Calculated properties

Compound & Space group & System & observed & Method & Cell volume per atom [A^3/atom] \\
\hline
Fe$_{3}$RuC$_{4}$ & R3 & -2.25% equibiaxial strain in (11$\bar{2}$0) & - & LDA & 8 \\
Fe$_{3}$Mn$_{3}$HfSiGe$_{5}$ & P2 & +0.8% equibiaxial strain in (100) & - & MACE-MPA-0 (machine-learned potential) & 14 \\
SbSn$_{2}$ & P2 & - & - & PBEsol & 27 \\
VNbCN & P3m1 & - & - & PET-OMAD-S (machine-learned potential) & 10 \\
CrFeGa2 & P4/mmm & +1.6% uniaxial strain along [110] & - & MACE-MPA-0 (machine-learned potential) & 14 \\
Ti$_{2}$CN & R$\bar{3}$m & - & - & PBEsol & 10 \\
anti-Ruddlesden-Popper Sr$_{4}$P$_{2}$O & I4/mmm & +3% equibiaxial strain in (001) & - & PBE+D3 & 28 \\
calcite-type zinc carbonate & - & +3% equibiaxial strain in (10$\bar{1}$0) & unstrained ZnCO3 (R-3c): volume 9.39 Å³/atom (diffraction) & PBE & 10 \\
Ag & Fm-3m & -1.5% uniaxial strain along [110] & unstrained Ag (Fm-3m): volume 16.87 Å³/atom (diffraction) & MACE-MPA-0 (machine-learned potential) & 18 \\
Co$_{2}$Fe$_{3}$O$_{5}$ & R$\bar{3}$m & -0.5% [0001] uniaxial strain & - & PBEsol & 9 \\
Al$_{4}$Ni$_{15}$Ti & P4/mmm & +1.5% equibiaxial strain in (110) & - & EAM (force field) & 12 \\
Li$_{6}$Se$_{2}$ClI & P4/mmm & - & - & MACE-MPA-0 (machine-learned potential) & 23 \\